DFT results

Task: estimate the PET-OMat-S (machine-learned potential) result for VNbO4 (Cmmm) (+1% biaxial strain in the (100) plane).
Answer: V/N 12 Å³ per atom

Task: estimate the DFT-LDA result for fcc silver.
Answer: V/N 16 Å³ per atom
In the lab, it shows a volume of 17.06 Å³/atom (diffraction).

Task: estimate the DFT (PBE) result for Ge<sub>3</sub>Nb<sub>5</sub> (#140) ((001) in-plane biaxial strain of -1%).
Answer: V/N 17 Å³ per atom

Q: What does PET-OMat-S (machine-learned potential) give for GeNb<sub>3</sub>Pt<sub>3</sub>Si<sub>2</sub>Sn (#6) (remark: doubtful: it relaxed to a cell whose proportions differ from the given one's by over 8%)?
A: The V/N is 17 Å³ per atom.

Q: What does SevenNet-l3i5 (machine-learned potential) give for S<sub>4</sub>SnZr (#7)?
A: The V/N is 21 Å³ per atom.

Task: estimate the DFT (PBE) result for InN<sub>8</sub>Sc<sub>7</sub> (#10) (-1.2% [001] uniaxial strain).
Answer: V/N 12 Å³ per atom

Task: estimate the DFT (PBE) result for CuPt-ordered AsIn<sub>2</sub>P.
Answer: V/N 28 Å³ per atom

Q: What does r2SCAN meta-GGA give for calcite calcium carbonate (#167) (pressure: 4 GPa)?
A: The V/N is 12 Å³ per atom.
When CaCO3 (R-3c) at ambient pressure is measured, the volume is 12.25 Å³/atom (297 K, diffraction).

Q: What does SevenNet-l3i5 (machine-learned potential) give for Cd<sub>5</sub>SSe<sub>5</sub>Zn (#6)?
A: The V/N is 28 Å³ per atom.

Q: What does DFT (PBEsol) give for fluorite-type lead fluoride?
A: The V/N is 17 Å³ per atom.
Experiment gives it a volume of 17.38 Å³/atom (diffraction).

Task: estimate the MACE-MPA-0 (machine-learned potential) result for zirconium nitride (ZrN) (#187).
Answer: V/N 12 Å³ per atom
In the lab, ZrN (Fm-3m) shows a volume of 11.99 Å³/atom (diffraction).

Q: What does DFT (PBEsol) give for Sr2ScTaO6 (P4/mmm)?
A: The V/N is 13 Å³ per atom.

Q: What does DFT (PBEsol) give for 21R-silicon carbide (#160) (-2% [1-100] uniaxial strain)?
A: The V/N is 10 Å³ per atom.
When unstrained SiC (P3m1) is measured, the volume is 10.33 Å³/atom (diffraction).

Task: estimate the DFT (PBE) result for C<sub>4</sub>Nb<sub>3</sub>Zr (#166) ((0001) in-plane biaxial strain of +1.5%).
Answer: V/N 12 Å³ per atom

Task: estimate the rigid-ion Morse (force field) result for GeO<sub>4</sub>Sn (#109) ((001) in-plane biaxial strain of +1.5%).
Answer: V/N 11 Å³ per atom

Q: What does GFN1-xTB (tight binding) give for C<sub>2</sub>Ge<sub>3</sub>Si<sub>4</sub>Sn (#8) (-1% [001] uniaxial strain)?
A: The V/N is 18 Å³ per atom.

Q: What does DFT (PBE) give for SrEuAl8 (Cmmm) (-4.5% biaxial strain in the (001) plane)?
A: The V/N is 21 Å³ per atom.

Q: What does GFN1-xTB (tight binding) give for CHfN<sub>3</sub>Ti<sub>3</sub> (#160) ((0001) in-plane biaxial strain of +1%)?
A: The V/N is 10 Å³ per atom.

Task: estimate the DFT (PBEsol) result for yttrium orthoaluminate (YAlO<sub>3</sub>) (#148).
Answer: V/N 11 Å³ per atom
When YAlO3 (P63/mmc) is measured, the volume is 12.34 Å³/atom (diffraction).

Q: What does Stillinger-Weber (force field) give for cubic zinc telluride (-1.5% [110] uniaxial strain)?
A: The V/N is 28 Å³ per atom.
Measurements on unstrained ZnTe (F-43m) find a volume of 28.22 Å³/atom (diffraction).

Q: What does DFT (PBE) give for InPPt<sub>6</sub> (#123)?
A: The V/N is 16 Å³ per atom.

Task: estimate the DFT (PBE) result for InN<sub>4</sub>ScY<sub>2</sub> (#119).
Answer: V/N 14 Å³ per atom

Q: What does PET-MAD-S 1.6 (machine-learned potential) give for AuITe<sub>2</sub> (#51)?
A: The V/N is 32 Å³ per atom.
In the lab, it shows a volume of 30.24 Å³/atom (diffraction).

Task: estimate the SevenNet-0 (machine-learned potential) result for CdMgO<sub>4</sub>Zn<sub>2</sub> (#156) (ordering with P3m1 symmetry, 20% of pairs unlike).
Answer: V/N 13 Å³ per atom

Task: estimate the DFT (PBEsol) result for RbScTa2O6 (I-42m).
Answer: V/N 12 Å³ per atom

Q: What does MACE-MPA-0+D3(BJ) (machine-learned potential) give for Mg<sub>5</sub>O<sub>7</sub>Zn<sub>2</sub> (#12)?
A: The V/N is 10 Å³ per atom.

Task: estimate the MACE-MPA-0+D3(BJ) (machine-learned potential) result for O3-NaCrO2 (R-3m) (-3% uniaxial strain along [1-100]) (remark: not the ground state).
Answer: V/N 10 Å³ per atom

Q: What does r2SCAN meta-GGA give for Nb7Ni6 (R-3m)?
A: The V/N is 14 Å³ per atom.

Task: estimate the DFT (PBE) result for MoSi<sub>4</sub>Zr (#3) (-0.8% [001] uniaxial strain).
Answer: V/N 15 Å³ per atom

Task: estimate the DFT (PBE) result for K<sub>2</sub>NbO<sub>6</sub>Ta (#160) ((0001) in-plane biaxial strain of +1.5%).
Answer: V/N 14 Å³ per atom

Task: estimate the SevenNet-0 (machine-learned potential) result for Hf<sub>2</sub>O<sub>6</sub>Zr (#164).
Answer: V/N 11 Å³ per atom

Q: What does MACE-MPA-0 (machine-learned potential) give for B2 CoFe (#221)?
A: The V/N is 12 Å³ per atom.
As measured, it has a volume of 11.66 Å³/atom (diffraction).